Computed values

* Cu2Bi2O2SSe (P4mm), -1.2% uniaxial strain along [001]: r2SCAN+D3(BJ) theoretical band gap Eg 0.73 eV; vs expt.: unstrained BiCuOS0.5Se0.5 (alloy, P4/nmm): band gap 0.89 eV (infrared diffuse reflectance)
* tetragonal PdAuIn2 (#123): vdW-DF3-opt2 bulk modulus B 100 GPa
* hexagonal V4AgAlC2 (#187): HISS theoretical band gap Eg 0.00 eV
* trigonal Y2AlGaW2O12 (#147): DFT (PBEsol) εs 17.2
* monoclinic BaSrPb4Te6 (#12): DFT (PBEsol) (remark: doubtful) direction-averaged optical dielectric constant 15.74, static refractive index n(0) averaged over directions 3.968
* triclinic CaAg2SiS3Se (#1): r2SCAN+SOC heat of formation -0.93 eV/atom
* Cd2PdCuP2 (P-6m2): DFT (PBEsol) heat of formation -0.04 eV/atom
* rhombohedral La2GaSe (#166): MACE-MPA-0 (machine-learned potential) atomic volume 29.9 Å3/atom
* AuAl (P63/mmc): DFT (PBEsol) heat of formation -0.34 eV/atom; vs expt.: AuAl (phase not stated): formation enthalpy -77.4 kJ/mol (assumed ordered)
* orthorhombic In4AlAs2P3 (#44): PET-OMAD-S (machine-learned potential) bulk modulus B 62 GPa
* cubic AlVO4 (#216), biaxially strained by -2% in the (001) plane: MS2 atomic volume 20.9 Å3/atom
* In3Ga3Sb2As3P (Cm): HSE06 hybrid DFT CBM effective mass 0.04 m_e
* O (Cmcm): optB88-vdW (remark: without LO-TO splitting) highest optical phonon frequency at Γ 1492 1/cm
* trigonal BaMg2PAs (#156): WC heat of formation -0.97 eV/atom
* monoclinic Tl2SnPbS3 (#8): HSE06 hybrid DFT heat of formation -0.44 eV/atom
* tetragonal Rb2TlPO4 (#121): HSE06 hybrid DFT theoretical smallest direct gap 4.452 eV
* orthorhombic MoIr5 (#65): DFT (PBEsol) bulk modulus B 370 GPa
* tetragonal PtCo2Pd (#99): WC near-Fermi-level density of states (DOS, window half-width ≈ 0.2 eV) 0.988 states/eV per atom, mean magnitude of the group velocity on the Fermi surface 3.699 10⁵ m/s, spin polarisation of the electronic states near the Fermi level -53.59 %, largest atomic spin magnetic moment 1.861 Bohr magnetons
* W4Mo3 (R3m): MACE-MPA-0 (machine-learned potential) single-crystal elastic constant C44 151.2 GPa, ν_VRH 0.323, isotropic aggregate VP 5.867 km s⁻¹, shear sound speed (polycrystalline) 2.998 km s⁻¹, elastic Debye temperature θD 397.9 K
* tetragonal SrSiAs2 (#122): r2SCAN meta-GGA harmonic mean of the directional hole effective masses 0.304 m_e
* trigonal SrCaNI (#164): r2SCAN meta-GGA lowest Γ-point phonon frequency excluding acoustic modes (imaginary reported as negative) 49.63 1/cm, isotropic average of the lattice thermal conductivity tensor at 300 K 3.001 W/(m·K), basal-plane (⊥ c) lattice thermal conductivity at T = 300 K 3.641 W/(m·K), lattice thermal conductivity in the c direction at 300 K 1.721 W/(m·K), isotopically pure lattice thermal conductivity κ_pure at 300 K, averaged over x, y and z 3.006 W/(m·K)
* YRuP (P-62m): PET-OMat-S (machine-learned potential) lowest Γ-point phonon frequency excluding acoustic modes (imaginary reported as negative) 118.0 1/cm
* LaTaO4 (I41/a), +3.6% biaxial strain in the (001) plane: HSE06 hybrid DFT atomic volume 14.7 Å3/atom; vs expt.: unstrained LaTaO4 (Cmc21): volume 13.72 Å³/atom (diffraction)
* cubic Ag3PS4 (#215), biaxially strained by +1.5% in the (111) plane: HSE06 hybrid DFT (remark: without LO-TO splitting) highest optical phonon frequency at Γ 500 1/cm
* monoclinic Fe2GaC (#12): DFT-LDA (remark: not the ground state; doubtful: it includes the strain energy of another functional's geometry) heat of formation -0.13 eV/atom
* tetragonal RuCoNiAl3 (#99), biaxially strained by +1% in the (001) plane: r2SCAN meta-GGA atomic volume 12.3 Å3/atom
* trigonal InGeAlTe3 (#156): vdW-DF3-opt1 atomic volume 27.4 Å3/atom
* tetragonal CrRh4CuGa2 (#123), external pressure of 7.5 GPa: HSE06 hybrid DFT net spin moment 0.00 μB per atom
* monoclinic CaCdAg4S4 (#12): r2SCAN meta-GGA heat of formation -0.68 eV/atom
* Ta2Mo3Ni (R-3m), on the lattice of Ta2V3Ni: r2SCAN meta-GGA phonon contribution to the basal-plane electrical resistivity at 300 K 48.75 micro-ohm cm, phonon-limited resistivity along the c axis at 300 K 56.79 micro-ohm cm, electron-phonon coupling constant λ 0.902, electronic mean free path at T = 300 K 1.935 nm
* orthorhombic La4Te3SeCl4 (#42): r2SCAN+D3(BJ) (remark: doubtful: the cell and its end members may not have kept one structure) alloy formation enthalpy from the Pmmn parent compounds LaSeCl and LaTeCl 12.48 meV atom⁻¹
* monoclinic SrMgYWO6 (#8): MACE-MPA-0 (machine-learned potential) (remark: without LO-TO splitting) highest optical phonon frequency at Γ 727 1/cm